MgTa₂Sn in #123 | DFT-HSE06 | calculated bandgap energy 0.0 eV
anti-La2O3-type Mg₃N₂ | LDA+SOC | calculated bandgap energy 1.8 eV [lab value: Mg3N2 (Ia-3): band gap 2.8 eV]
BiInSb2Se6 in Cm | HSE06+D3(BJ) | calculated bandgap energy 1.0 eV
CsCaAt₃ in #194 | DFT-HSE06 | calculated bandgap energy 3.6 eV
Mg₂ZnCu₃ in #166 | DFT-HSE06 | calculated bandgap energy 0.0 eV
Zr3PtSe8 in P-3m1 | r2SCAN+rVV10 | calculated bandgap energy 0.3 eV
WRuN2 in P3m1 | MS-PBEl | calculated bandgap energy 0.0 eV
Sr2MnZnO2Se2 in Cm | r2SCANh | calculated bandgap energy 2.7 eV
MgBe7S5Se3 in P3m1 | WC | calculated bandgap energy 3.1 eV
MgAg₂TiSe₄ in #82, +0.75% [110]/[001] shear strain | DFT-HSE06 | calculated bandgap energy 2.0 eV
MgGeN₂ in #160, +1% (101̄0) biaxial strain | rMGGAC | calculated bandgap energy 0.9 eV [lab value: MgGeN2 (Pna21): band gap 4.28 eV (film, optical transmittance)]
In₅PAs₂Sb₂ in #12, +4.5% [001]/[010] shear strain | DFT-r2SCAN | calculated bandgap energy 0.0 eV
In₃Ga₄P₇ in #160 | DFT (LDA) | calculated bandgap energy 0.6 eV
Zr₃PdAl₃Ge₂ in #189 | mBEEF | calculated bandgap energy 0.0 eV
Hf₂TaW₂N₅ in #156 | HSEsol+SOC | calculated bandgap energy 0.0 eV
BaHOBr in #186 | HISS+SOC | calculated bandgap energy 6.2 eV